DFT results

Crystal	Space group	System	Method	Remark	Result	expt.
LiIn2Sn	Fm-3m	-	DFT (PBE)	doubtful	mean Fermi velocity 6.674 10⁵ m/s	-
CsLiCdF4 (cesium lithium cadmium fluoride)	No. 123	-	r2SCAN+rVV10	-	hole mass (harmonic mean over directions) 1.436 m_e	-
monoclinic Cr3Se4	-	uniaxially strained by +1.6% along [010], zero transverse strain	PET-OMat-S (machine-learned potential)	-	energy relative to the unstrained cell 1.621 meV/atom; uniaxial stress, positive in tension 1.579 GPa	-
InGaP2 (indium gallium phosphide)	No. 31	under +3% shear between [001] and [100]	DFT (PBEsol)	-	mean distance to the nearest neighbour 2.396 Å; shortest distance from Ga to its first shell of neighbours 2.345 Å; longest distance from Ga to its first shell of neighbours 2.408 Å	-
LuAuGe (lutetium gold germanide)	No. 186	-	PET-OMat-S (machine-learned potential)	-	volume 20.3 Å³ per atom	volume = 19.68 Å³/atom (diffraction)
GeSi2N4	No. 74	(001) plane strained biaxially by +1.6%, remaining dimensions unchanged	HSE06@PBE	-	calculated smallest direct gap 3.025 eV	-
KMgCrF6 (potassium magnesium chromium fluoride)	No. 74	-	PBE+U	-	largest spin moment on one atom 2.910 μB	-
cubic strontium zirconium oxide	-	-	DFT (PBE)	doubtful	hole mass (harmonic mean over directions) 1.297 m_e	-
MgCu5O6	Cm	-	DFT (PBE)	-	net magnetic moment 0.14 μB per atom	-
CsRbCl2 (cesium rubidium chloride)	No. 166	-	DFT (PBE)	-	bulk modulus 13 GPa	-
Mo2SeTe3	No. 156	-1.2% (0001) biaxial strain	rev-vdW-DF2	-	lattice constant a 3.434 Å; lattice constant c 13.88 Å; density 7.660 g/cm³; mean distance to the nearest neighbour 2.664 Å; shortest distance from Te to its first shell of neighbours 2.713 Å; longest distance from Te to its first shell of neighbours 2.724 Å	-
TiMoAlC	P-6m2	-	DFT (PBEsol)	-	volume 13.2 Å³ per atom	-
LuInGa2O6 (lutetium indium gallium oxide)	No. 164	-	HSEsol	-	calculated smallest direct gap 3.783 eV	-
wurtzite SiGe	No. 186	-	GFN1-xTB (tight binding)	-	shear modulus (Hill average) 37.59 GPa; Young's modulus (Hill average) 96.75 GPa; energy relative to the P-3m1 structure 11.78 meV/atom	-
WMo	Cmmm	+1% biaxial strain in the (100) plane	EAM (force field)	-	energy relative to the unstrained cell 5.296 meV/atom; mean in-plane stress, positive in tension 5.299 GPa	-
Ba2ZrPbO6 (barium zirconium lead oxide)	No. 225	-3% (001) biaxial strain	r2SCAN+rVV10	-	calculated band gap 2.82 eV	-